DFT results

With DFT-PBE, we obtain for Fe3MnB4 [Pm] (-2% biaxial strain in the (001) plane) a net moment of 0.69 μB per atom. With DFT (r2SCAN), we obtain for HgAu2SiTe4 [I-42m] an elastic constant C44 of 23.59 GPa, a Poisson's ratio (Hill average) of 0.363, a longitudinal speed of sound in a polycrystal of 3.102 km/s, a transverse speed of sound in a polycrystal of 1.438 km/s and an elastic Debye temperature of 153.6 K. Calculations on Cr2MgO4 [Cmc21] with vdW-DF-C09 yield a theoretical band gap of 1.34 eV. When Cr2MgO4 (Fd-3m) is measured, the optical gap is 1.95 eV (nanostructure, diffuse reflectance). With optB86b-vdW, we obtain for SiPb [P63/mmc] (remark: doubtful) a mean Fermi velocity of 9.739 10⁵ m/s. With rigid-ion Morse (force field), we obtain for ZrO2 [P42/nmc] (+1.5% shear strain between [001] and [100]) (remark: doubtful: this method may have relaxed the cell to another structure than the given one) a lowest optical phonon at the zone centre (negative if imaginary) of 205.7 cm⁻¹. Calculations on a nanosheet of WS2 (-1% biaxial strain in its plane) with GLLB-SC yield a mean electron mass of 0.64 electron masses. Calculations on D023-Ga3Zr [I4/mmm] with DFT (LDA) yield a density of states within about 0.2 eV of the Fermi level of 0.243 states/eV per atom. With DFT (LDA), we obtain for HfTiN [Pmn21] a density of states at the Fermi level of 0.477 states/eV per atom. With DFT-PBE, we obtain for LiBiTe2 [R3m] a mean electron mass of 0.45 electron masses. With PET-MAD-S 1.6 (machine-learned potential), we obtain for Ni2PAs [Amm2] (-1% biaxial strain in the (001) plane) a volume of 13.0 Å³ per atom. Calculations on CuSnO2 [P4mm] with PBE+D3(BJ) yield a density of 5.811 g/cm³, a mean distance to the nearest neighbour of 2.031 Å, a lattice constant a of 3.846 Å, a lattice constant c of 4.138 Å and a mean distance from the Cu site to its 4 nearest neighbours of 1.954 Å. Calculations on Sn3N4 [I-43d] with GLLB-SC yield a mean electron mass of 0.13 electron masses.